- ordered W0.8Mo0.2 (C2/m): SOGGA D(E) averaged from about 0.2 eV below to about 0.2 eV above E_F 0.472 states/eV per atom
- YScO3 (P21/m): PBEsol atomic volume 12.7 Å³/atom
- CaRhSi (P4/nmm): vdW-DF-cx atomic volume 19.2 Å³/atom
- MgTe (F-43m), +2% uniaxial strain along [110]: LDA calculated electronic band gap 2.11 eV; vs experiment: unstrained MgTe (F-43m): band gap 3.6 eV
- Be2Si2AsP3 (C2): r2SCAN static ε_r 10.1
- KCuS (P-6m2): r2SCAN0 calculated direct gap E_g,dir 2.596 eV
- CuBi2VO6 (C2/m), on the lattice of CuBi2MnO6: HISS highest spin magnetic moment among all atomic sites 0.834 μB
- Ti3C2 (R-3m): r2SCAN D(E) averaged from about 0.2 eV below to about 0.2 eV above E_F 0.523 states/eV per atom, isotropically averaged Drude plasma energy 3.260 eV, ab-plane unscreened plasma frequency 3.472 eV, c-axis Drude plasma frequency 2.788 eV, ρ_0λ averaged over transport directions 16.40 10⁻¹⁶ Ω m², basal-plane ρλ 14.49 10⁻¹⁶ Ω m²
- PtSe (P42/mmc): PBEsol Debye characteristic temperature from elastic data 179.0 K
- ordered Sc0.5Ga0.5N (C2/m), lattice fixed to that of ScInN2: TASK calculated electronic band gap 1.88 eV
- Ba2AgCu (R3m), -3% biaxial strain in the (11-20) plane: r2SCAN strain perpendicular to the (11-20) plane 2.077 %
- Sc4Sb3S (Cmmm): PBEsol calculated electronic band gap 0.00 eV
- Cs2Li4Br5Cl (I-42m): LDA lowest zone-center optical phonon frequency (negative if imaginary) 54.09 cm-1
- InGa5BSb7 (R3m): PBEsol isotropic shear modulus μ (Hill approximation) 29.29 GPa, modulus of elasticity (Hill average) 74.21 GPa, elastic modulus C11 92.15 GPa, elastic modulus C12 34.50 GPa, elastic modulus C13 28.37 GPa, elastic modulus C33 111.6 GPa
- PtAsTe (Pmn21): r2SCAN lowest zone-center optical phonon frequency (negative if imaginary) 69.76 cm-1
- SnPtS4 (Imma), lattice fixed to that of SnPtSe4: HSE06 calculated direct gap E_g,dir 2.026 eV
- Ga2Se3 (I41md), +1.2% biaxial strain in the (001) plane: PET-OMAD-S (machine-learned potential) atomic volume 28.1 Å³/atom; vs experiment: unstrained Ga2Se3 (Cc): volume 24.56 Å³/atom (diffraction)
- LiCo2GaO4 (I-42m): HSE06 (remark: not the ground state) net magnetization 0.75 μB/atom
- BaCaF4 (I41/amd): PET-MAD-S 1.6 (machine-learned potential) lowest zone-center optical phonon frequency (negative if imaginary) 45.73 cm-1
- TiWB (Cmcm): r2SCAN+SOC enthalpy of formation -0.61 eV/atom
- Sc2GaN3 (P-3m1), biaxial ε_∥ = +1%, (0001) plane: HSE06 calculated direct gap E_g,dir 3.238 eV
- Mg3Cd3Se5Te (P3m1), -2.4% strain along [0001], no Poisson relaxation: MACE-MPA-0 (machine-learned potential) strain energy 3.631 meV/atom, longitudinal stress in uniaxial tension (+) or compression (−) -1.626 GPa
- SrSiF6 (R-3): PBEsol one-third of the trace of the high-frequency dielectric tensor 1.811, zero-frequency electronic refractive index (directional average) 1.346, birefringence (n_e − n_o) 0.000
- HfCu3S4 (P-43m), on the lattice of HfAg3S4: r2SCAN D(E) averaged from about 0.2 eV below to about 0.2 eV above E_F 1.056 states/eV per atom